Crystal  Symmetry  Method  V/N [Å3/atom]  experimental value
Ge5C3  P-43m  GFN1-xTB (tight binding)  15.3  -
ZrBr4 (zirconium(IV) bromide)  P2/c  r2SCAN+D3(BJ)  32.5  -
TiGe2O6  C222  MACE-MPA-0 (machine-learned potential)  18.0  -
Ta2NbGe4Si2  C222  r2SCAN  15.5  -
ScAgGe  P-62m  PET-MAD-S 1.6 (machine-learned potential)  18.3  -
GeSiO4  P2  r2SCAN  13.1  -
CuPdSi3Ge  R3m  r2SCAN+rVV10  15.8  -
GaAl2N2As  I-4m2  PET-OMat-S (machine-learned potential)  14.5  -
Zr2CoNiIn  Cmmm  PET-OMat-S (machine-learned potential)  17.2  -
Si2CGe  Pmn2_1  r2SCAN  15.5  -
BiCs3SbBr9  P3m1  SevenNet-l3i5 (machine-learned potential)  41.8  -
SnCeO4  I4_1/amd  SevenNet-l3i5 (machine-learned potential)  15.5  -
CsBiF6 (caesium hexafluorobismuthate)  R-3  PBE  20.8  volume = 18.78 Å³/atom (diffraction)
GaCaGeH  P3m1  r2SCAN  17.5  volume = 17.90 Å³/atom (diffraction)
half-Heusler PtScSb  -  MACE-MPA-0 (machine-learned potential)  21.6  -
Cd3STe2  Cm  LDA  30.1  -